crystal	space group	case	lab value	method	result
MnAlF₅	Immm, orthorhombic	(100) in-plane biaxial strain of +1.6%	unstrained MnAlF5 (Ama2): density = 3.52 g/cm³ (pycnometry)	HSE06	cell parameter a 3.573 angstrom; lattice constant b 6.407 angstrom; lattice parameter c 7.715 angstrom; volumetric mass density 3.327 g/cm3; mean nearest-neighbour distance 1.845 angstrom; shortest F–neighbor distance in the first coordination shell 1.786 angstrom
2H delafossite copper aluminum dioxide	-	(11-20) in-plane biaxial strain of -1%	unstrained CuAlO2 (P63/mmc): a = 2.858, c = 11.293 Å (diffraction); unstrained CuAlO2 (delafossite, R-3m): density = 5.06 g/cm³	r2SCAN	cell parameter a 2.826 angstrom; lattice parameter c 11.20 angstrom; volumetric mass density 5.213 g/cm3; mean nearest-neighbour distance 1.857 angstrom; shortest Cu–neighbor distance in the first coordination shell 1.848 angstrom; maximum first-shell bond length around copper 1.848 angstrom
zinc-blende aluminium arsenide	-	(111) in-plane biaxial strain of -1%	unstrained AlAs (F-43m): density = 3.79 g/cm³ (298 K); unstrained AlAs (cubic, F-43m): a = 5.662 Å	r2SCAN	cell parameter a 5.650 angstrom; volumetric mass density 3.754 g/cm3; mean nearest-neighbour distance 2.443 angstrom; shortest As–neighbor distance in the first coordination shell 2.443 angstrom; maximum first-shell bond length around arsenic 2.456 angstrom; lattice strain Δd/d_0 of the (111) planes 0.492 %
vacancy-ordered double perovskite rubidium chloroplatinate	-	-	a = 9.9 Å (K2PtCl6 type (J1_1)), density = 3.94 g/cm³ (290.65 K)	HSE06	cell parameter a 10.14 angstrom; volumetric mass density 3.687 g/cm3; mean nearest-neighbour distance 2.602 angstrom